First-principles data

Formula; Space group; System; Theory; Remark; Maximum zone-center phonon frequency (no LO-TO splitting) [cm-1]; lab value
HgCd4STe4; R3m; +1.6% biaxial strain in the (0001) plane; GGA-PBEsol; without LO-TO splitting; 261; -
2H-tungsten disulfide; -; under +4.5% shear between [0001] and [1-100]; PET-MAD-S 1.6+D3(BJ) (machine-learned potential); without LO-TO splitting; 424; WS2 (P63/mmc): highest zone-centre phonon = 438 cm⁻¹ (at 300 K, by infrared reflectance, on a pressed pellet)
Cu2ZnI4; I-42m; +2% uniaxial strain along [100], other dimensions held; GGA-PBEsol; without LO-TO splitting; 173; -
rhombohedral Zn5S3SeTe; R3m; under biaxial strain of -1.5% in the (10-10) plane; r²SCAN; without LO-TO splitting; 344; -
tetragonal SrAuIn2Ge; I4mm; -; HSE; without LO-TO splitting; 210; -
cubic Y4NO3; Pm-3m; -; GGA-PBEsol; without LO-TO splitting; 424; -
tetragonal SrLiSF; P4/nmm; -; r²SCAN; without LO-TO splitting; 470; -
InGaB2As4; Amm2; -; GGA-PBEsol; without LO-TO splitting; 589; -
orthorhombic Sc2HfN; Immm; under biaxial strain of +2.4% in the (001) plane; PET-OMat-S (machine-learned potential); without LO-TO splitting; 475; -
monoclinic BaMgYWO6; Cm; -; HSE; without LO-TO splitting; 798; -
HfRhPtAu; Pmmm; -; optB86b-vdW; without LO-TO splitting; 194; -
orthorhombic Co2PtNiAlSi; I2_12_12_1; under biaxial strain of -0.5% in the (100) plane; r²SCAN; without LO-TO splitting; 435; -
orthorhombic Cd3Hg2S4Te; Imm2; under biaxial strain of +3% in the (100) plane; Stillinger-Weber (force field); without LO-TO splitting; 358; -
monoclinic LiVSe3; Cm; -; optB88-vdW; without LO-TO splitting; 407; -
orthorhombic AuGa; Pnma; -; HSE; "doubtful: it relaxed to a cell whose proportions differ from the given one's by over 8%; without LO-TO splitting"; 201; -
rhombohedral CdZnIn4O8; R3m; -; GGA-PBEsol; without LO-TO splitting; 612; -